DFT results

Calculations on BaMg5Sb4 (space group R3m, no. 160) with HSEsol yield a formation energy of -0.7 eV/atom. Calculations on Li4Mo5O10 (space group P-1, no. 2) with r2SCAN yield a magnetic moment of 0.0 μB/atom. Calculations on chrysoberyl (beryllium aluminate) with HSE06 yield a magnetic moment of 0.0 μB/atom. With r2SCAN+U, we obtain for ferric oxide (space group P-3m1, no. 164) a density of 4.90 g/cm³ and an energy above competing phases of 60 meV/atom. In the lab, Fe2O3 (α, R-3c) shows a density of 5.24 g/cm³ (mineral). With r2SCAN, we obtain for ZrWC2 (space group R-3m) a formation energy of -0.5 eV/atom. With r2SCAN+U+rVV10, we obtain for CoBrCl (space group I2_12_12_1, no. 24) a calculated least direct gap of 3.15 eV. Calculations on strontium azide (space group Fddd, no. 70) with r2SCAN+rVV10 yield a density of 2.80 g/cm³, an energy above competing phases of 53 meV/atom and a cohesive energy of 4.68 eV/atom. Measurements on it find a density of 2.73 g/cm³. Calculations on Li6FeCl8 (space group Fm-3m) with PBEsol+DMFT at 600 K yield a magnetic ions' share of the states at the poorer edge of that gap of 95 %. With r2SCAN, we obtain for Ca2FeIrO6 (space group C2/m, no. 12) a largest atomic moment of 3.75 μB, a magnetisation of 0.00 T, a size of the spin polarisation at Fermi level of 0.0 % and a lead of parallel spins over the best other order of -29 meV per magnetic atom. With r2SCAN, we obtain for YMgCo4 (space group F-43m) a density of 6.70 g/cm³, an energy above competing phases of 15 meV/atom, a cohesive energy of 4.19 eV/atom and a states at Fermi level of 1.08 per eV per atom. With r2SCAN, we obtain for Cs2MgPdBr6 (space group Fm-3m, no. 225) a magnetisation of 0.00 T. With r2SCAN, we obtain for TiRuBe2 (space group Fm-3m) a formation energy of -0.3 eV/atom. With r2SCAN, we obtain for ScTi2Co4Sn (space group I4/mmm, no. 139) (remark: the magnetic order is undecided) a largest atomic moment of 1.32 μB, a magnetisation of 0.00 T, a size of the spin polarisation at Fermi level of 0.0 % and a lead of parallel spins over the best other order of -0.7 meV per magnetic atom. Calculations on NaLi2AgO2 (space group Ibam, no. 72) with r2SCAN yield a magnetic moment of 0.0 μB/atom. Calculations on t-zirconia with HSE06 yield a volume of 11 Å³/atom. As measured, it has a volume of 11.13 Å³/atom (diffraction). With r2SCAN, we obtain for Fe4Rh3Ir (space group Im-3m, no. 229) a density of 11.19 g/cm³, a cohesive energy of 5.48 eV/atom and a states at Fermi level of 0.857 per eV per atom. Calculations on CrB2O4 (space group P2_1/c, no. 14) with r2SCAN+U yield a density of 3.01 g/cm³ and an energy above competing phases of 89 meV/atom. With G0W0 with spin-orbit coupling, we obtain for tolovkite (IrSbS) (space group P213) a calculated band gap of 1.9 eV. Calculations on KCu4AsTe (space group R3m, no. 160) with r2SCAN yield a density of 6.08 g/cm³, an energy above competing phases of 78 meV/atom, a cohesive energy of 3.31 eV/atom and a states at Fermi level of 0.179 per eV per atom. With r2SCAN, we obtain for ordered Be3As1.5P0.5 (space group C2, no. 5) a formation energy of -0.2 eV/atom. Calculations on RbBaNbSe4 (space group P2_1/m, no. 11) with PBE yield a volume of 36 Å³/atom. Calculations on Tl5Co2Cl10 (space group P2) with r2SCAN+U yield a density of 4.65 g/cm³. Calculations on MgInPTe (space group Pmn21) with HSEsol yield a volume of 29 Å³/atom. With r2SCAN+D4, we obtain for SbSCl7 (space group Fmm2) a density of 2.44 g/cm³ and an energy above competing phases of 79 meV/atom.